* LaCu2BiO2Te2 (space group P4mm, #99), neutral tellurium vacancy defect (site 2 of 2), 32-atom cell, from the pure elements: HSE06 (remark: doubtful: it includes the strain energy of another functional's geometry) formation energy 2.94 eV
* LaUAs2(110) (space group P4/mmm, #123), 5.9 Å film: SevenNet-0 (machine-learned potential) surface energy per unit area 0.60 J/m²
* Sr2CaMg3 (space group P4/mmm): PBEsol formation enthalpy -0.07 eV per atom
* BaAg2Al (space group R-3m): r2SCAN+D3(BJ) formation enthalpy -0.22 eV per atom
* ordered Mg2Si0.25Sn0.75(111) (space group Pm-3m, #221), 3.8 Å film: HSE06 mean distance to the closest neighbouring atom 2.771 Å, slab thickness between the outermost nuclei 1.570 Å, minimum nearest-neighbour distance 2.739 Å
* In3Sn(111) (space group Pm-3m, #221), 5.4 Å film: HISS (remark: doubtful) work function φ 4.16 eV
* Cu4MnTeSe3 (space group Cm, #8): PBEsol+DMFT max. long-lived d moment (PM state) 3.794 Bohr magnetons, max. d-shell μ_inst 3.921 Bohr magnetons
* Ca6PdBi2 (space group P-62m, #189): PET-OMat-S (machine-learned potential) Voigt–Reuss–Hill shear modulus 18.48 GPa, aggregate Young's modulus Y (VRH) 46.46 GPa, elastic modulus C11 56.29 GPa, elastic modulus C12 19.61 GPa, elastic modulus C13 20.68 GPa, elastic modulus C33 52.16 GPa
* ordered MoSe1.8Te0.2 (space group Cm, #8): r2SCAN+D3(BJ) (remark: doubtful) average electron effective mass 0.63 mₑ
* MgCd2Se3 (space group Cc): r2SCAN hole effective mass (harmonic mean over directions) 0.364 mₑ
* CdHg4STe4(100) (space group Imm2, #44), 9.0 Å film: Stillinger-Weber (force field) surface energy per unit area 0.48 J/m²
* Gd2Ti2O7 pyrochlore, hafnium replacing titanium, 1 in 8: M06-SX (remark: doubtful: the cells may differ in a second way, such as a distortion that only some of them made, so their differences needn't come from the stated change) theoretical largest energy gap near the Fermi level 5.213 eV, theoretical HOMO-LUMO gap 5.213 eV [measured: undoped Gd2Ti2O7 (cubic pyrochlore, Fd-3m): band gap 3.5 eV]
* B2 NiMn, lithium replacing manganese, 1 in 16: r2SCAN electronic density of states near the Fermi level (within about 0.4 eV) 0.427 states/eV per atom, spin polarisation of the electronic states near the Fermi level -27.39 %, total spin magnetic moment of the cell 71.87 Bohr magnetons, largest local spin magnetic moment μ_spin 3.834 Bohr magnetons
* MgNi2Te3 (space group P6322, #182): r2SCAN formation enthalpy -0.25 eV per atom
* CdHgZn3Te5 (space group R3m, #160): PET-OMat-S (machine-learned potential) formation enthalpy -0.39 eV per atom
* PtAg(010) (space group Pmmn, #59), 11.8 Å film: PBEsol (remark: doubtful: the cells may differ in a second way, such as a distortion that only some of them made, so their differences needn't come from the stated change) surface energy per unit area 1.26 J/m²
* SrLaAuGe (space group F-43m, #216): PBEsol elastic modulus C44 27.50 GPa, Poisson's ratio (Hill) 0.291, longitudinal sound velocity vl (polycrystalline) 3.510 km s⁻¹, polycrystalline transverse sound velocity 1.905 km s⁻¹, elastic-constant Debye temperature TD 213.2 K
* rhombohedral beta-CuCNS: LC-ωPBE theoretical largest energy gap near the Fermi level 8.399 eV, theoretical HOMO-LUMO gap 8.399 eV [measured: band gap 3.6 eV (beta, hexagonal (rhombohedral), powder, UV-visible absorption)]
* Ga2SiS (space group I-42d, #122): HSE06 average volume per atom 21.7 Å3/atom
* Cd6Se5Te (space group Pmm2, #25), neutral tellurium-on-selenium antisite (site 2 of 3), 24-atom cell: r2SCAN average outward displacement of the defect's nearest neighbors 0.129 Å, maximum change in position of a host atom 0.137 Å
* Ni6Zn2N (space group Fm-3m, #225): PBEsol lowest ω_opt(Γ) (< 0 if imaginary) 123.0 cm^-1
* CrFe3Ir4 (space group I4/mmm), (100) surface, 9.3 Å film: BEEF-vdW (remark: doubtful) electronic density of states near the Fermi level (within about 0.2 eV) 1.093 states/eV per atom, spin polarisation of the electronic states near the Fermi level -2.08 %, largest local spin magnetic moment μ_spin 2.711 Bohr magnetons
* NiAl5(110) (space group P4/mmm, #123), 5.9 Å film: HISS (remark: doubtful: it includes the strain energy of another functional's geometry) surface energy per unit area 1.33 J/m²
* ScZr9Al2 (space group P4/mmm, #123), neutral zirconium vacancy defect (site 4 of 4), 24-atom cell, from the pure elements: r2SCAN formation energy 2.31 eV